Computed values

According to rSCAN, the Ca-Rh-Sn compound CaRhSn$_{3}$ (#107) (remark: doubtful: it includes the strain energy of another functional's geometry) has an energy of formation of -0.48 eV/atom. At the M06 level, TiGeO4 (I-4m2) (+2% biaxial strain in the (001) plane, other dimensions held) shows a computed band gap of 4.46 eV. According to DFT (r2SCAN), MgCa2F6 (P-31m) (+3% uniaxial strain along [0001], other dimensions held) has an energy relative to the unstrained cell of 3.236 meV/atom and a uniaxial stress, positive in tension of 2.532 GPa. At the PET-OMat-S (machine-learned potential) level, Nb$_{2}$W$_{2}$MoC$_{5}$ (niobium tungsten molybdenum carbide) (#156) shows a lowest optical phonon at the zone centre (negative if imaginary) of 87.02 cm⁻¹. At the DFT-PBEsol level, Pb$_{7}$S$_{3}$Se$_{4}$ (#160) shows an elastic constant C33 of 80.52 GPa, an elastic constant C44 of 49.12 GPa, a Poisson's ratio (Hill average) of 0.266, a longitudinal speed of sound in a polycrystal of 3.472 km/s, a transverse speed of sound in a polycrystal of 1.962 km/s and an elastic Debye temperature of 216.0 K. At the r2SCAN-L level, the Au-Sn compound AuSn (#63) (remark: doubtful: it includes the strain energy of another functional's geometry) shows an energy of formation of -0.07 eV/atom. As measured, AuSn (NiAs type, P63/mmc) has a formation enthalpy of -30.1 kJ/mol (298 K). At the r2SCAN+D3(BJ) level, Ti2HfNbRu4 (P4/mmm) shows an energy of formation of -0.69 eV/atom. At the vdW-DF3-opt2 level, Au$_{2}$HgSiTe$_{4}$ (#121) (remark: without LO-TO splitting) shows a top optical phonon of 316 cm-1. At the DFT-PBEsol level, Sr2CaSnTeSe3 (Pm) shows a longitudinal speed of sound in a polycrystal of 4.061 km/s, a transverse speed of sound in a polycrystal of 2.320 km/s and an elastic Debye temperature of 248.5 K. At the DFT (r2SCAN) level, OsAlCl$_{6}$ (osmium aluminum chloride) (#166) (in the OsTlCl$_{6}$ lattice) shows a net moment of 0.12 μB/atom. According to DFT (r2SCAN), In2GeBr2I2 (C2/m) (on the lattice of In2SnBr2I2) has a lowest optical phonon at the zone centre (negative if imaginary) of -112.6 cm⁻¹, a mean electronic relative permittivity of 6.391 and a long-wavelength refractive index (mean over directions) of 2.528. According to hybrid DFT (HSE06), Ba$_{2}$Al$_{3}$GaO$_{8}$ (barium aluminum gallium oxide) (#1) has a bulk modulus of 86 GPa. At the DFT (r2SCAN) level, BaRhSi3 (I4mm) shows a phonon-limited resistivity at 300 K of 28.1 μΩ cm. At the hybrid DFT (HSE06) level, TaTi$_{5}$C$_{3}$ (tantalum titanium carbide) (#146) shows a density of states within about 0.2 eV of the Fermi level of 0.656 states/eV per atom. At the DFT (r2SCAN) level, cubic BaTiO3 (Pm-3m) shows a highest zone-centre vibration of the computed cell of 749.1 cm⁻¹. At the SevenNet-0 (machine-learned potential) level, Ba$_{4}$As (barium arsenide) (#221) shows a volume of 56.1 Å³/atom. According to DFT-PBEsol, Sb4AlP4As (I-4m2) has an energy of formation of 0.22 eV/atom. At the r2SCAN+D3(BJ) level, Ga$_{4}$NAs$_{3}$ (#38) shows a volume of 19.3 Å³/atom. At the hybrid DFT (HSE06) level, Cs$_{2}$MoCl$_{4}$Br$_{2}$ (#139) shows a net moment of 0.22 μB/atom. According to RS-DDH, silver aluminium selenide (AgAlSe$_{2}$) (#115) (ε$_{biax}$ = +0.75% in the (001) plane) has a computed smallest direct gap of 1.742 eV. Measurements on unstrained AgAlSe2 (I-42d) find a band gap of 2.5 eV. At the SOGGA level, the La-Cu compound LaCu$_{5}$ (#216) (remark: without LO-TO splitting) shows a top optical phonon of 287 cm-1. At the DFT (r2SCAN) level, MgAg$_{2}$SnTe$_{4}$ (magnesium silver tin telluride) (#82) (+1.2% axial strain in the [100] direction) shows a volume of 33.7 Å³/atom. At the DFT (r2SCAN) level, Li$_{2}$Be$_{2}$PBi (#99) shows a volume of 16.1 Å³/atom. At the hybrid DFT (HSE06) level, NiCo2Ga3 (P4/mmm) (remark: without LO-TO splitting) shows a top optical phonon of 254 cm-1.